How well do first-principles methods describe kesterite-type Cu2ZnGeSe4?

Band gap: calculated: PBE0, on the r2SCAN structure 1.66 eV; LDA 0.00 eV; PBE 0.00 eV; HSE03 0.88 eV; HLE17 0.55 eV; PBEsol 0.00 eV; GLLB-SC, on the r2SCAN structure 0.64 eV; r²SCAN 0.31 eV; B3LYP 1.17 eV; PBE0 1.78 eV; r2SCAN-L 0.10 eV; mBJ 0.75 eV; HSE06 1.09 eV; DD-r2SCANH with spin-orbit coupling, on the r2SCAN structure 0.77 eV | experiment: 1.38 eV (powder, diffuse reflectance)
Lattice constant c: calculated: r2SCAN+D3 11.04 Å; PBE0 11.11 Å; HSE06 11.12 Å; PBE 11.27 Å; rVV10 11.33 Å; optB88-vdW 11.24 Å; B3LYP 11.32 Å; revPBE+D3 11.03 Å; SCAN 11.09 Å; LDA 10.95 Å; AM05 11.08 Å; revTPSS 11.11 Å; r²SCAN 11.11 Å; PBEsol 11.08 Å | experiment: 11.04 Å (powder XRD); 11.037 Å
Lattice constant a: calculated: r²SCAN 5.599 Å; B3LYP 5.743 Å; BEEF-vdW 5.726 Å; revPBE 5.719 Å; PBE0 5.639 Å; r2SCAN-L 5.626 Å; RPBE 5.74 Å; rVV10 5.709 Å; LDA 5.499 Å; rev-vdW-DF2 5.637 Å; PBE 5.663 Å; PBEsol 5.572 Å; r2SCAN0 5.611 Å; HSE06 5.639 Å | experiment: 5.603 Å (kesterite)